First-principles data

tetragonal Ti2Fe2In (space group P4/mbm, tetragonal) / DFT-PBEsol / a 6.924 Å / c 3.052 Å / mass density 7.314 g cm⁻³ / mean nearest-neighbour distance 2.464 Å
monoclinic Cs2U2O7 (space group C2/m, monoclinic), +0.75% biaxial strain in the (001) plane / DFT-r2SCAN / a 14.68 Å / cell parameter along the b axis 4.369 Å / c 7.511 Å / mass density 6.433 g cm⁻³ / mean nearest-neighbour distance 2.157 Å / distance from oxygen to the closest atom in its first coordination shell 1.848 Å
C4H4O2 (space group P21), at 1.5 GPa / HSE06+D3 / a 3.643 Å / cell parameter along the b axis 6.865 Å / c 7.519 Å / mass density 1.520 g cm⁻³ / mean nearest-neighbour distance 1.124 Å / distance from oxygen to the closest atom in its first coordination shell 1.012 Å [lab value: C4H4O2 (P21): a = 3.942, b = 7.11, c = 7.878 Å (single crystal, 298 K, single-crystal X-ray diffraction, on the paper's own axes)]
cubic Pt7Pd (space group Fm-3m, cubic) / DFT-r2SCAN / a 7.875 Å / mass density 20.02 g cm⁻³ / mean nearest-neighbour distance 2.784 Å / distance from palladium to the closest atom in its first coordination shell 2.784 Å / largest Pd–ligand distance in the first coordination shell 2.784 Å
orthorhombic BaScAuTe3 (space group Cmcm, orthorhombic), -1.6% biaxial strain in the (001) plane / DFT-HSE06 / a 4.318 Å / cell parameter along the b axis 14.61 Å / c 11.31 Å / mass density 7.095 g cm⁻³ / mean nearest-neighbour distance 2.893 Å / distance from scandium to the closest atom in its first coordination shell 2.965 Å
monoclinic ZrTeSe4 (space group C2/m, monoclinic) / HSE06+D3 / a 14.19 Å / cell parameter along the b axis 3.838 Å / c 6.780 Å / mass density 5.459 g cm⁻³ / mean nearest-neighbour distance 2.707 Å / lattice parameter β (conventional cell) 118.2 °
tetragonal LaRhAuGa2 (space group P4/nmm, tetragonal) / DFT-r2SCAN (remark: doubtful: the k-mesh, or the interpolation on it, may be too coarse) / a 4.443 Å / c 10.10 Å
monoclinic Zr4Ir4Si3Ge (space group Pm, monoclinic), -3% uniaxial strain along [100] / DFT-r2SCAN / a 6.382 Å / cell parameter along the b axis 4.020 Å / c 7.489 Å / mass density 11.15 g cm⁻³ / mean nearest-neighbour distance 2.557 Å / distance from germanium to the closest atom in its first coordination shell 2.512 Å
orthorhombic Co2Ge (space group Pnma, orthorhombic), +1.6% uniaxial strain along [010] / DFT-PBEsol / a 4.935 Å / cell parameter along the b axis 3.831 Å / c 7.084 Å / mass density 9.448 g cm⁻³ / mean nearest-neighbour distance 2.354 Å / distance from germanium to the closest atom in its first coordination shell 2.334 Å [lab value: Co2Ge (orthorhombic Co2Si-type, Pnma): a = 5.02, b = 3.82, c = 7.26 Å (XRD, on the paper's own axes); unstrained Co2Ge (hexagonal, P63/mmc): density 8.91 g/cm³ (theoretical)]
LiSb3O4Br2 (space group Amm2), -2% biaxial strain in the (100) plane / DFT-HSE06 / a 5.351 Å / cell parameter along the b axis 5.230 Å / c 12.13 Å / mass density 5.830 g cm⁻³ / mean nearest-neighbour distance 2.325 Å / distance from bromine to the closest atom in its first coordination shell 3.223 Å
tetragonal CsFeSb (space group P4/nmm, tetragonal) / DFT-PBEsol / a 4.168 Å / c 12.60 Å / mass density 4.710 g cm⁻³ / mean nearest-neighbour distance 2.919 Å / distance from cesium to the closest atom in its first coordination shell 3.665 Å / largest Cs–ligand distance in the first coordination shell 3.665 Å
tetragonal ZrMnGe (space group I4/mmm, tetragonal), +0.75% uniaxial strain along [001] / DFT-PBEsol / a 3.744 Å / c 13.65 Å / mass density 7.596 g cm⁻³ / mean nearest-neighbour distance 2.570 Å / distance from zirconium to the closest atom in its first coordination shell 2.728 Å / largest Zr–ligand distance in the first coordination shell 2.967 Å
trigonal Ba2Ag6In (space group P-3m1, trigonal) / DFT-r2SCAN / a 6.406 Å / c 6.320 Å / mass density 7.664 g cm⁻³ / mean nearest-neighbour distance 2.986 Å
triclinic C10H8ClN3 (space group P-1, triclinic) / r2SCAN+D3(BJ) (remark: doubtful: two programs disagree under rVV10) / a 3.725 Å [lab value: a = 3.775, b = 10.059, c = 12.012 Å (single crystal, 100 K, single-crystal X-ray diffraction, on the paper's own axes)]
rhombohedral Sc2BiS (space group R-3m, rhombohedral) / DFT-r2SCAN / a 3.902 Å / c 19.97 Å / mass density 6.262 g cm⁻³ / mean nearest-neighbour distance 2.731 Å
triclinic HgGaCl4 (space group P-1, triclinic), at 1 GPa / HSE06+D3 / a 6.351 Å / cell parameter along the b axis 6.418 Å / c 9.197 Å / mass density 4.280 g cm⁻³ / mean nearest-neighbour distance 2.234 Å / distance from gallium to the closest atom in its first coordination shell 2.153 Å